HSE06 predicts that Cd3MgS2Te2 in Pmm2 ((100)-plane biaxial strain: +1.6%, cell clamped out of plane) has a calculated band-gap energy of 1.64 eV.
r²SCAN gives Hg2PbSiP4 in I-4 a theoretical density of 6.587 g/cc, a mean nearest-neighbor separation of 2.382 angstrom, a lattice constant a of 5.817 angstrom, a c lattice constant of 11.33 angstrom and an average distance from the Pb site to its 4 nearest neighbors of 2.620 angstrom.
GLLB-SC predicts that Mg3Cd2ZnSe6 in P-4m2 has a harmonic average of the effective mass of holes over crystal directions of 0.481 m₀.
HSE06 predicts that CsCl-type RhAl (+2% equibiaxial strain in (110)) has a calculated band-gap energy of 0.00 eV.
HSE06 predicts that Mn2Rh3Ge in P-3m1 (at a pressure of 6 GPa) has an elastic stiffness c13 of 139.8 GPa, an elastic stiffness c33 of 372.8 GPa, an elastic stiffness c44 of 101.9 GPa, a largest on-site spin moment of 4.191 μB, an isotropic Poisson ratio (VRH) of 0.289 and a longitudinal sound velocity v_l (polycrystalline) of 5.972 km s⁻¹.
r²SCAN gives 4H-Ag (-3% [0001] uniaxial strain) (remark: doubtful: the k-mesh, or the interpolation on it, may be too coarse) a strain energy of 5.874 meV per atom and a σ_uniaxial (tensile > 0) of -3.056 GPa.
r²SCAN+SOC predicts that Fe3Si in Fm-3m (-2.4% [001] uniaxial strain) has a magnetization M of 1.51 μB per atom. When unstrained Fe3Si (DO3, Fm-3m) is measured, the saturation moment per atom is 1.2 μB (extrapolated to 0 K).
HSEsol predicts that CaMnSb2 in P4/nmm has a magnetization M of 0.00 μB per atom.
LDA predicts that Ru in Fm-3m (+1% equibiaxial strain in (111)) has a volume of 13.4 Å³/atom. In the lab, unstrained Ru (P63/mmc) shows a volume of 13.55 Å³/atom (diffraction).
PBEsol+SOC gives Cu3Ag in I4/mmm a volume of 12.7 Å³/atom.
PBEsol gives Lu2S3 in Pnma (+2% [001] uniaxial strain) an electron band mass of 0.41 m₀.
MACE-MPA-0 (machine-learned potential) predicts that Mg2TiAl in P4/mmm (remark: without LO-TO splitting) has a highest-frequency Γ mode without LO–TO splitting of 301 1/cm.
r²SCAN predicts that Rb2O in Fm-3m (keeping the K2O lattice) has a mean nearest-neighbor separation of 2.756 angstrom and an average distance from the Rb site to its 4 nearest neighbors of 2.756 angstrom.
PET-OMat-S (machine-learned potential) gives HfRuSi in Pnma a Hill shear modulus of 85.56 GPa, a Hill-averaged Young's modulus of 223.4 GPa, an isotropic Poisson ratio (VRH) of 0.305, a longitudinal sound velocity v_l (polycrystalline) of 5.340 km s⁻¹, a S-wave velocity of the polycrystalline material of 2.827 km s⁻¹ and a Debye temperature from elastic wave velocities of 374.1 K.
SevenNet-l3i5 (machine-learned potential) predicts that SrPtZn4 in P-6m2 has a Hill shear modulus of 18.96 GPa, a Hill-averaged Young's modulus of 52.01 GPa, an elastic stiffness c11 of 76.35 GPa, an elastic stiffness c12 of 52.49 GPa, an elastic stiffness c13 of 61.47 GPa and an elastic stiffness c33 of 136.0 GPa.
PET-OMAD-S (machine-learned potential) gives Ag2InAlSSe3 in P1 a ΔE_f of -0.50 eV per atom.
PET-OMAD-S (machine-learned potential) gives Ca2Ir2Al in Immm a volume of 20.0 Å³/atom.
mTASK predicts that YF3 in Pmmn (remark: doubtful) has a harmonic average of the effective mass of holes over crystal directions of 1.777 m₀.
LAK gives TaSeS in Pm (remark: doubtful: it includes the strain energy of another functional's geometry) a ΔE_f of -1.00 eV per atom.
r²SCAN+rVV10 gives Zr2Hf2PtSe10 in P3m1 a lattice constant a of 3.757 angstrom, a c lattice constant of 30.29 angstrom, a theoretical density of 6.838 g/cc, a mean nearest-neighbor separation of 2.646 angstrom, a shortest Se–X distance (X in the first shell) of 2.522 angstrom and a longest Se–neighbour distance in the first coordination sphere of 2.688 angstrom.
rev-vdW-DF2 gives Ge2MnTe4 in R-3m (+0.5% biaxial strain in the (0001) plane) a volume of 27.2 Å³/atom.
r²SCAN predicts that Nb6Re in R-3 has a volume of 17.4 Å³/atom.
PBEsol predicts that Hg2ZnSb2 in P3m1 has a B_0 of 54 GPa.
PBEsol gives Sn3Cd3Se5Te in P4mm a volume of 25.2 Å³/atom.
LDA predicts that Zn3GaFeO6 in R3m has a near-Fermi-level density of states (DOS, window half-width ≈ 0.4 eV) of 0.216 states/eV per atom, a spin polarization near E_F of -66.94 % and a largest on-site spin moment of 2.098 μB.
SevenNet-l3i5 (machine-learned potential) predicts that HgGeH6 in Fm-3m (remark: without LO-TO splitting) has a highest-frequency Γ mode without LO–TO splitting of 1358 1/cm.
PET-MAD-S 1.6+D3(BJ) (machine-learned potential) gives C8H10N2O6 in P1 (uniaxially strained by +2.4% along [100], zero transverse strain) a strain energy of 0.669 meV per atom and a σ_uniaxial (tensile > 0) of 0.920 GPa.
GLLB-SC gives Sn2TiO4 in P42/mbc (-1.5% [110] uniaxial strain) a calculated band-gap energy of 1.89 eV. Experiment gives Sn2TiO4 (P42/mbc) an optical gap of 1.5 eV (roughly, the onset of the photovoltage, at an unstated temperature, by surface photovoltage spectroscopy, on a powder).
CHGNet 0.3.0 (machine-learned potential) predicts that Li2V2SeTe3 in P3m1 (at a pressure of 4 GPa) has a Hill shear modulus of 16.75 GPa, a Hill-averaged Young's modulus of 43.71 GPa, an elastic stiffness c11 of 52.18 GPa, an elastic stiffness c12 of 29.30 GPa, an elastic stiffness c13 of 28.44 GPa and an elastic stiffness c33 of 59.71 GPa.
PBEsol predicts that AgCr4MnSe8 in F-43m has a volume of 20.6 Å³/atom.
PBEsol gives Ba2BiTaO6 in C2/m an electron band mass of 0.47 m₀.
r²SCAN predicts that CsSe3 in P-1 has a lattice constant a of 4.850 angstrom, a cell length b of 9.987 angstrom, a c lattice constant of 12.13 angstrom, a theoretical density of 4.210 g/cc, a mean nearest-neighbor separation of 2.683 angstrom and a shortest Se–X distance (X in the first shell) of 2.326 angstrom.